DFT results

CdI2, sheet by PBE+D4 -> electron affinity χ 3.9 eV
ZrTa2C3 [P-3m1, trigonal], neutral Ta on the Zr site, 24-atom cell by PBEsol -> density of states within about 0.4 eV of the Fermi energy 0.316 states/eV per atom
LiSrB3S6 [Cc] by PBE+D3 -> average volume per atom 21 Å3/atom [lab value: volume 20.75 Å³/atom (diffraction)]
gallium(II) sulfide, As substituting for S in a sheet, 1 in 18 by PBEsol -> a-axis length 3.624 Å, thickness t measured between outermost atomic centres 4.695 Å, average of the 3 shortest interatomic distances from the doping site 2.395 Å, per-atom area change ΔA/A_0 1.627 %
beta-GaAlO3, Mg substituting for Ga, 25% Mg by PBE -> a-axis length 12.29 Å, unit-cell parameter b 2.997 Å, lattice constant c 5.793 Å, average of the 4 shortest interatomic distances from the doping site 1.941 Å, lattice volume change on a per-atom basis 1.338 %
Y3Sc3FeSbP [Pm, monoclinic] by AM05 (remark: doubtful: it includes the strain energy of another functional's geometry) -> formation energy referenced to the Amm2 phases of Y3Sc3FeSb2 and Y3Sc3FeP2 8.022 meV/atom
tungsten disulfide [P63/mmc, hexagonal], 2D sheet, 4 layers by HSE06@PBE -> IP 5.3 eV [lab value: WS2 (R3m): ionisation energy 5.74 eV (film, 1 layer)]
wurtzite indium phosphide(10-10) surface, 10.9 Å film by HSE06@PBE -> calculated band gap E_g 1.5 eV [lab value: InP (P63mc): band gap 1.42 eV (nanostructure, 300 K, photoluminescence)]
AlZr [P-6m2], (11-20) surface, 10.8 Å film by optB86b-vdW (remark: doubtful: it includes the strain energy of another functional's geometry) -> specific surface energy 1.5 J/m^2
rutile magnesium fluoride, S substituting for F, under +1.5% of biaxial strain in the (001) plane, 1 in 16 by PBE0@PBE -> calculated HOMO-LUMO gap 3.409 eV, total magnetic moment per cell 1 Bohr magnetons, largest on-site spin moment 0.461 Bohr magnetons
W3Se5S, Sb substituting for Se (site 2 of 3) in a sheet, 1 in 20 by PBEsol (remark: doubtful) -> workfunction 5.0 eV
WTiSiGe [Pmm2, orthorhombic], neutral missing Ge atom (next to 2 Ge, 4 Si, 4 Ti and 2 W), 32-atom cell by r2SCAN -> average outward relaxation of the first-neighbor shell around the defect -0.057 Å, maximum displacement of a host atom from its unrelaxed position 0.141 Å
NbWSe2Te2 [P3m1, trigonal], Mo substituting for W, 1 in 4 by PBE+D3(BJ) -> a-axis length 3.455 Å, lattice constant c 13.10 Å, average of the 6 shortest interatomic distances from the doping site 2.641 Å, lattice volume change on a per-atom basis -0.086 %
TiGeSi2N4O2 [P1, triclinic] by PBEsol (remark: doubtful) -> directionally averaged hole effective mass (harmonic mean) 1.795 m_0
HfTiN2 [P4/mmm, tetragonal], Mo substituting for Hf, 1 in 8 by PET-OMat-S (machine-learned potential) -> substitution energy E_sub 2.8 eV
SrPtSi [P213, cubic], Ba substituting for Sr, 1 in 8 by PBEsol -> a-axis length 6.495 Å, average of the 20 shortest interatomic distances from the doping site 3.652 Å, lattice volume change on a per-atom basis 1.054 %